DFT results

crystal  symmetry  system  expt.  functional  remark  result
Al2Fe3Si  P63/mmc, hexagonal  -  -  r²SCAN  -  density of states within about 0.4 eV of the Fermi energy 0.425 states/eV per atom; electron spin polarization in an energy window around EF -18.40 %; largest atomic spin magnetic moment 1.971 Bohr magnetons
Co2CuF8Sr  Cmmm, orthorhombic  (100)-oriented surface, t_film = 10.2 Å  -  r²SCAN  -  largest atomic spin magnetic moment 2.732 Bohr magnetons
Ti2WAl  P4/mmm  (110) surface, 4.6 Å film  -  GGA-PBEsol  -  surface energy γ 2.39 J/m²
BaSe3 (barium triselenide)  Cmcm, orthorhombic  (001)-oriented surface, t_film = 11.7 Å  -  r²SCAN+D4  -  EA 3.86 eV
Ni2ScZr2  P4/mbm, tetragonal  (100)-oriented surface, t_film = 7.3 Å  -  r²SCAN+rVV10  -  surface energy γ 2.03 J/m²
N4TaZr4  I4/m, tetragonal  (001)-oriented surface, t_film = 9.2 Å  -  HSE  -  calculated band gap Eg 0.00 eV
HfO6SiSn2  R3, rhombohedral  -  -  r²SCAN+rVV10  -  hole effective mass (harmonic mean over directions) 0.471 m_e
Ag2Pd3Y3  P63/mcm, hexagonal  (10-11)-oriented surface, t_film = 11.0 Å  -  BEEF-vdW  -  density of states within about 0.2 eV of the Fermi energy 0.623 states/eV per atom
VPd2Cu  P4/mmm  -  -  SevenNet-0 (machine-learned potential)  without LO-TO splitting  highest Γ-point phonon frequency 234 cm^-1
Y6CSe5  C2/m  (010) surface, 11.9 Å film  -  GGA-PBEsol  -  calculated band gap Eg 0.00 eV
Pd2Pt7  P-31m, trigonal  (0001)-oriented surface, t_film = 20.3 Å  -  WC  doubtful: it includes the strain energy of another functional's geometry  surface energy γ 1.74 J/m²
Mg2SiO4  Fd-3m  Zn substituting for Mg, 1 in 16  undoped Mg2SiO4 (forsterite, Pnma): band gap 8.8 eV (298 K, approximate value)  DD-RSH-CAM  -  calculated largest gap near EF 8.958 eV; calculated HOMO-LUMO gap 8.958 eV
Nb4O5  P42/nmc, tetragonal  -  a = 6.651, c = 4.814 Å (diffraction)  r²SCAN  -  a 6.662 Å; unit-cell edge length c 4.810 Å
Al2C2Ta3Zr  P3m1, trigonal  neutral Ta_Al (next to 6 Al and 6 Ta), simulation box of 32 atoms  -  r²SCAN  -  average displacement of first-nearest-neighbor atoms away from the defect site 0.022 Å; displacement d_max of the most displaced host atom 0.066 Å
Ag6O8SSi  I41/amd, tetragonal  Zr_Ag (5-fold site), 1 out of 12  -  r²SCAN  -  substitutional energy -4.38 eV
Hf2S3Se  Pm, monoclinic  two-dimensional crystal, 1L  -  HISS+SOC  -  calculated smallest direct gap 2.059 eV; hole effective mass (harmonic mean over directions) 0.239 m_e